CsInWO4BrCl (space group C2/m) (temperature: 300) was studied in Boltzmann equation in r²SCAN, where its lattice thermal conductivity (κxx + κyy + κzz)/3 at 300 K in r2SCAN equals 0.72 W/mK, its κ_lat along the lowest-conductivity axis (T = 300 K, BTE, r²SCAN) equals 0.37 W/mK, its max-to-min anisotropy ratio of the phonon thermal conductivity at 300 K from r²SCAN BTE calculations equals 2.53, its mean relative phonon linewidth at 300 K (BTE, r2SCAN) equals 6.35 % and its off-diagonal fraction κOD/κL at 300 K (BTE, r2SCAN) equals 30.94 %.
Within r²SCAN with the gap of HSE06, with independent particles, α-zinc thioaluminate is found to have an Im(ñ) of the film at 532 nm of 0.00 and a thin-film refractive index (n) at λ = 532 nm of 2.51.
Within r2SCAN, ScHf4Tc3O (space group P4/mmm) is found to have a mass per unit volume of 11.82 g/cc, a decomposition energy ΔEd (compound minus competing phases) of 20 meV/atom, a crystal binding energy relative to isolated atoms of 6.72 eV/atom and a Fermi-level density of states of 0.67 per eV per atom.
TaK2SbO6 (space group #123) was studied in G0W0 from r²SCAN, where its G0W0 Fermi surface complexity factor for electrons equals 1, its smallest principal electron effective mass (G₀W₀) equals 0.19 m_e, its largest principal electron effective mass (G₀W₀) equals 0.33 m_e, its assured electron complexity factor (G0W0) equals 1 and its assured conduction-band density of states effective mass in the G0W0 approximation equals 0.27 m_e.
Within r2SCAN, NaLi5Zn3Se3S3 (space group P31m) is found to have a theoretical Eg (direct) of 2.54 eV.
Within r²SCAN+rVV10, AlAgRb2Sb2 (space group #72) is found to have an atomic volume of 34 Å^3/atom.
The (021) facet of Al2FeCsF9 (space group #15) was studied in r2SCAN (remark: may be polar), where its surface energy per unit area equals 0.8 J/m^2.
Within HSE06, Zn5Rb2Sb4 (space group #63) is found to have a theoretical Eg (direct) of 0.60 eV, a bandgap calculated with spin–orbit coupling (SOC) of 0.00 eV, a mass per unit volume of 5.48 g/cc and a decomposition energy ΔEd (compound minus competing phases) of -8 meV/atom.
Within r²SCAN+rVV10, Ni2Cu7Te12 (space group #162) is found to have a bulk elastic modulus of 41 GPa.
Cu3Mo2O9 (space group P-1) was studied in r²SCAN+U, where its net magnetization equals 0.0 μB/atom.
Within r2SCAN, AlTiGe (space group #63) is found to have an atomic volume of 16 Å^3/atom.
Within r2SCAN, the (100) facet of Zn3P4S (space group #33) is found to have a VBM depth below vacuum of 5.2 eV.
Ti4Hg3SrO12 (space group #193) was studied in r2SCAN, where its E_f equals -2.4 eV/atom.
Tc2HgO8 (space group #147) was studied in HSE06, where its theoretical energy band gap equals 3.6 eV.
Within phonons alone in r²SCAN, at 300 K, TiLiB4 (space group #191) (spin-orbit: if heavy) is found to have a phonon contribution to the electrical resistivity at 300 K of 13.69 μΩ cm and an electron MFP at 300 K (r²SCAN, incl. SOC correction if any) of 11.9 nm.
Within r2SCAN, the (001) facet of Au3Ag2 (space group #83) is found to have a surface energy per unit area of 1.1 J/m^2.
Within G0W0 from r²SCAN (with r²SCAN's spin-orbit coupling added), ordered Sn2SiTe0.25Se1.25S2.5 (space group #1) is found to have a theoretical minimum direct band gap (G0W0+SOC) of 2.39 eV and a theoretical G0W0+SOC direct–fundamental gap difference of 0.02 eV.
Re3B (space group #62) was studied in r2SCAN, where its atomic volume equals 12 Å^3/atom. Measurements on Re3B (Cmcm) find a volume of 12.21 Å³/atom (diffraction).
Pd4W5Se (space group #123) was studied in r2SCAN, where its atomic volume equals 16 Å^3/atom.
Within r2SCAN, MoVTi3C5 (space group #160) is found to have a mass per unit volume of 5.89 g/cc, a decomposition energy ΔEd (compound minus competing phases) of 63 meV/atom, a crystal binding energy relative to isolated atoms of 6.95 eV/atom and a Fermi-level density of states of 0.31 per eV per atom.
Ga2ZnGeN4 (space group #121) (temperature: 300) was studied in Boltzmann equation in r²SCAN, where its BTE-calculated mean phonon thermal conductivity κph at 300 K using the r²SCAN functional equals 88.64 W/mK, its minimum over directions of the r2SCAN lattice thermal conductivity (LTC) at 300 K equals 87.0 W/mK, its max-to-min anisotropy ratio of the phonon thermal conductivity at 300 K from r²SCAN BTE calculations equals 1.06, its mean relative phonon linewidth at 300 K (BTE, r2SCAN) equals 0.39 % and its off-diagonal fraction κOD/κL at 300 K (BTE, r2SCAN) equals 0.20 %.
ordered K1.5Na0.5BeF4 (space group #164) was studied in r2SCAN, where its atomic volume equals 14 Å^3/atom.
Within r2SCAN, the (211) facet of L21 FeCo2Si is found to have a work function φ of 4.3 eV.
The (110) facet of FeMnTiSi (space group #216) was studied in r2SCAN, where its surface energy per unit area equals 2.0 J/m^2.